DFT results

When tetragonal Nb2Al3 (space group P4/m, no. 83) is calculated with PBEsol, the density of states within about 0.2 eV of the Fermi level is 0.500 states/eV per atom.

We ran PET-OMAD-S+D3(BJ) (machine-learned potential) on tetragonal SiS2 (space group I-42d) (-0.8% biaxial strain in the (110) plane) and found that its volume is 20.0 Å³/atom. When unstrained SiS2 (I-42d) is measured, the volume is 21.34 Å³/atom (diffraction).

We ran SOGGA on rhombohedral ScV3O6 (space group R3, no. 146) and found that its formation energy is -2.57 eV/atom.

When monoclinic ordered Sr2Zn0.5Cd0.5Bi2 (space group Cm, no. 8) is calculated with r2SCAN+rVV10, the volume is 34.1 Å³/atom.

We ran PBEsol on orthorhombic Al2B3N4P (space group Imm2, no. 44) and found that its volume is 8.7 Å³/atom.

We ran LDA on NaIn2GaF6 (space group Fm-3m) and found that its volume is 13.8 Å³/atom.

We ran HSE03 on Rh2In3 (space group P-3m1) (at 16 GPa) and found that its lowest optical phonon at the zone centre (negative if imaginary) is 122.6 cm⁻¹.

We ran HSE06 on rhombohedral Ir2Ag3 (space group R-3m, no. 166) and found that its elastic constant C33 is 264.3 GPa, its elastic constant C44 is 36.60 GPa, its Poisson's ratio (Hill average) is 0.337, its longitudinal speed of sound in a polycrystal is 4.288 km/s, its transverse speed of sound in a polycrystal is 2.124 km/s and its elastic Debye temperature is 283.4 K.

We ran HSE06 on rhombohedral SrCO3 (space group R3m, no. 160) (+2% uniaxial strain along [1-100]) and found that its volume is 13.2 Å³/atom. In the lab, unstrained SrCO3 (Pnma) shows a volume of 12.95 Å³/atom (diffraction).

When monoclinic AsSI (space group P2_1/m, no. 11) is calculated with vdW-DF3-opt1, the formation energy is -0.40 eV/atom.

When CoPt2Cu3 (space group Cmcm) is calculated with MACE-MPA-0 (machine-learned potential), the transverse speed of sound in a polycrystal is 2.147 km/s and the elastic Debye temperature is 303.7 K.

We ran PBEsol on ScZrPSe (space group R3m) (remark: without LO-TO splitting) and found that its highest zone-center phonon is 385 cm-1.